Computed values

## NiMo5Ir2 (P-4m2, #115)
SevenNet-l3i5 (machine-learned potential) results
volume: 15.1 Å³ per atom

## Sr2ZrSnO6 (C2/m, #12)
hybrid DFT (HSE06) results
formation energy: -2.86 eV per atom

## Pb4Ga4GeS12 (P-421c, #114), biaxially strained by +3.6% in the (001) plane
evGW0@PBEsol results
theoretical Eg^dir: 3.325 eV
measured: unstrained Pb4Ga4GeS12 (P-421c): band gap 2.35 eV (optical spectrum)

## Al3B3N4P2 (P3m1)
r2SCAN+rVV10 results
volume: 10.6 Å³ per atom

## PbIn2SnO6 (R-3, #148), at 6 GPa
hybrid DFT (HSE06) results
theoretical energy band gap: 2.98 eV

## SbSO (I4/mmm, #139)
MS2 results
DOS within ~0.2 eV of EF: 0.075 states/eV per atom

## La2AlLuO6 (Pm, #6)
WC results
electron effective mass m*: 0.55 m0

## Ti3Co4Pt (R-3m, #166)
hybrid DFT (HSE06) results
elastic constant C33: 355.3 GPa
elastic constant C44: 72.03 GPa
Poisson's ratio (Voigt–Reuss–Hill average): 0.338
polycrystalline P-wave velocity: 5.882 km s⁻¹
transverse acoustic velocity vT in polycrystalline form: 2.910 km s⁻¹
Debye characteristic temperature from elastic data: 419.4 K

## Fe7Co (I4/mmm, #139)
DFT (PBEsol) results
volume: 10.9 Å³ per atom

## Zr3GeO8 (I-42m, #121), at 4.5 GPa
GLLB-SC results
remark: doubtful
electron effective mass m*: 1.36 m0

## HfSi3S8 (C2/m, #12)
TPSS results
remark: doubtful: it includes the strain energy of another functional's geometry
formation energy: -0.58 eV per atom

## Y3GaO6 (Cmc21), +2% biaxial strain in the (001) plane, other dimensions held
mBJ results
theoretical Eg^dir: 5.837 eV
measured: unstrained Y3GaO6 (Cmc21): band gap 5.49 eV (powder, UV-visible absorption)

## La2ZnPtO6 (C2/m, #12)
DFT (PBEsol) results
shortest Pt–X distance (X any atom): 2.011 Å

## H2CoO2, sheet, spins parallel
rev-vdW-DF2 results
net magnetization: 0.60 μ_B/atom

## YCoMn (Pmma, #51)
PET-OMat-S (machine-learned potential) results
volume: 17.5 Å³ per atom

## post-aragonite CaCO3
TASK results
remark: doubtful
hole eff. mass (directional harmonic avg.): 1.494 m0